Calculated properties

r2SCAN+U run on orthorhombic dysprosium manganite finished: bulk modulus = 177 GPa; vs observed: bulk modulus 170 GPa (orthorhombic perovskite, 300 K, synchrotron powder XRD in diamond anvil cell)
r2SCAN run on ZnPtBa2 (R3m, rhombohedral) finished: bulk modulus = 19 GPa
r2SCAN run on SnCu2Y2 (Cmmm, orthorhombic) finished: bulk modulus = 79 GPa
r2SCAN run on Sc2SiTe (Cmcm) finished: bulk modulus = 49 GPa
r2SCAN run on barite-type barium chromate(VI) finished: bulk modulus = 55 GPa; vs observed: bulk modulus 53 GPa (high-pressure X-ray diffraction in methanol-ethanol)
r2SCAN run on Co6Mn5Si (Immm, orthorhombic) finished: bulk modulus = 215 GPa
r2SCAN run on ZnPd7Sr2P3 (I-4m2, tetragonal) finished: bulk modulus = 120 GPa
r2SCAN+rVV10 run on δ-gallium monoselenide (P63mc, hexagonal) finished: bulk modulus = 32 GPa; vs observed: GaSe (P-6m2): bulk modulus 34 GPa (give or take 2, by compression)